Task: estimate the B3LYP result for hexagonal CdZnSe₂ (P6₃mc, no. 186).
Answer: theoretical VBM–CBM gap 1.90 eV
Measurements on CdZnSe2 (alloy, F-43m) find a band gap of 2.1 eV (experimental value quoted from Adachi's 2009 compilation).

Q: What does PBE0 give for monoclinic Sn₄SSe₂Te (Pm, no. 6)?
A: The theoretical VBM–CBM gap is 1.56 eV.

Q: What does HSE06+D3(BJ) give for a 2D form of SnS₂ (tin(IV) sulfide) (2L, parallel, top-layer S over bottom-layer Sn)?
A: The theoretical VBM–CBM gap is 2.18 eV.

Q: What does rev-vdW-DF2 give for MgCd2ZnTe4 (Cm)?
A: The theoretical VBM–CBM gap is 0.90 eV.